Simulation summary

| Compound | Space group | System | Theory | Remark | Result | observed |
|---|---|---|---|---|---|---|
| ZnAg₂Ba₂O₂Te₂ | I4/mmm, no. 139 | - | r²SCAN | - | hole conductivity effective mass (directional harmonic mean) 0.273 m₀ | - |
| BaLuO6I | P312 | - | PBEsol+D3(BJ) | doubtful | hole conductivity effective mass (directional harmonic mean) 4.961 m₀ | - |
| C₃H₆CrN₂O₆ | P2₁/m, no. 11 | (001)-plane biaxial strain: -0.75% | r2SCAN+rVV10 | doubtful | hole conductivity effective mass (directional harmonic mean) 5.070 m₀ | - |
| ordered PbS₀.₂Se₀.₈ | Immm, no. 71 | - | MGGAC | doubtful | hole conductivity effective mass (directional harmonic mean) 0.152 m₀ | - |
| Pd₂Ba₂TeSeO₁₂ | C2, no. 5 | in the unit cell of Ca₂Pd₂TeSeO₁₂ | LDA | - | hole conductivity effective mass (directional harmonic mean) 2.156 m₀ | - |
| ZrTeSe₄ | C2/m, no. 12 | (100)-plane biaxial strain: +1.5% | r2SCAN+D3(BJ) | - | hole conductivity effective mass (directional harmonic mean) 0.170 m₀; energy difference ΔE with respect to the unstrained lattice 4.311 meV/atom; mean in-plane stress (negative in compression) 1.718 GPa | - |
| CaH2Te2 | P-3m1 | - | r2SCAN+rVV10 | - | hole conductivity effective mass (directional harmonic mean) 0.576 m₀; isotropic shear modulus μ (Hill approximation) 5.73 GPa; Hill-averaged Young's modulus 15.17 GPa; elastic stiffness constant C11 27.01 GPa; elastic stiffness constant C12 18.59 GPa | - |
| Al₃In₃P₄As₂ | P3m1, no. 156 | (0001)-plane biaxial strain: +1% | PBEsol+D3 | - | hole conductivity effective mass (directional harmonic mean) 0.218 m₀ | - |
| cadmium diarsenide (CdAs₂) | I4₁22, no. 98 | (100)-plane biaxial strain: +0.8% | HLE17 | doubtful | hole conductivity effective mass (directional harmonic mean) 0.288 m₀ | unstrained CdAs2 (tetragonal, I4122): hole mass 0.094 m_e (single crystal, longitudinal, cyclotron resonance) |
| Al₆BAs₇ | R3m, no. 160 | (0001)-plane biaxial strain: +2.25%, cell clamped out of plane | r²SCAN | - | hole conductivity effective mass (directional harmonic mean) 0.191 m₀; energy difference ΔE with respect to the unstrained lattice 12.54 meV/atom; mean in-plane stress (negative in compression) 3.923 GPa | - |
| Al₅In₂P₃As₄ | R3m, no. 160 | under 1 GPa pressure | EV93 | - | hole conductivity effective mass (directional harmonic mean) 0.317 m₀ | - |
| Al₂In₃B₃P₈ | P222, no. 16 | (010)-plane biaxial strain: +2%, cell clamped out of plane | LDA | - | hole conductivity effective mass (directional harmonic mean) 0.241 m₀ | - |
| wurtzite MgTe | P63mc | +3.6% shear strain between [1-100] and [11-20] | TASK | - | hole conductivity effective mass (directional harmonic mean) 0.615 m₀ | - |
| magnesium copper aluminum telluride (MgCuAlTe₃) | Cm, no. 8 | - | GGA-PBEsol | doubtful | hole conductivity effective mass (directional harmonic mean) 0.292 m₀ | - |
| ordered In₀.₆₂₅Ga₀.₃₇₅S | P3m1, no. 156 | - | r2SCAN+D3(BJ) | - | hole conductivity effective mass (directional harmonic mean) 0.833 m₀ | - |
| H₄MnNBr₃ | P6₃, no. 173 | - | GGA-PBEsol | not the ground state; doubtful | hole conductivity effective mass (directional harmonic mean) 1.932 m₀ | - |
| ordered In₀.₄Al₀.₆As₀.₂P₀.₈ | R3m, no. 160 | (0001)-plane biaxial strain: +1.6% | GGA-PBEsol | - | hole conductivity effective mass (directional harmonic mean) 0.247 m₀; energy difference ΔE with respect to the unstrained lattice 5.564 meV/atom; mean in-plane stress (negative in compression) 2.393 GPa | - |
| lithium mercury phosphide (Li₄HgP₂) | R-3m, no. 166 | - | GGA-PBEsol | - | hole conductivity effective mass (directional harmonic mean) 0.587 m₀ | - |
| C14H18Br2At2N2 | P-1 | - | r2SCAN+D4 | doubtful | hole conductivity effective mass (directional harmonic mean) 2.589 m₀ | - |
| HgZn₂Se₂Te | Cm, no. 8 | - | GGA-PBEsol | doubtful: the gap is so narrow that the bands may be inverted | hole conductivity effective mass (directional harmonic mean) 0.085 m₀ | - |
| C₂₀H₁₆ | P-1, no. 2 | under 3 GPa pressure | TPSS | doubtful | hole conductivity effective mass (directional harmonic mean) 2.474 m₀ | - |
| ordered Rb₃OCl₀.₅Br₀.₅ | Cmmm, no. 65 | - | TASK | - | hole conductivity effective mass (directional harmonic mean) 1.575 m₀ | - |
| ordered Zr₀.₇₅Ti₀.₂₅Se₂ | P-43m, no. 215 | - | r²SCAN | doubtful | hole conductivity effective mass (directional harmonic mean) 0.504 m₀ | - |
| zirconium trisulfide (ZrS₃) | Cmcm, no. 63 | under 3 GPa pressure | LDA | - | hole conductivity effective mass (directional harmonic mean) 1.663 m₀ | ZrS3 (P21/m) at ambient pressure: hole mass 0.87 m_e (along b, nano-ARPES) |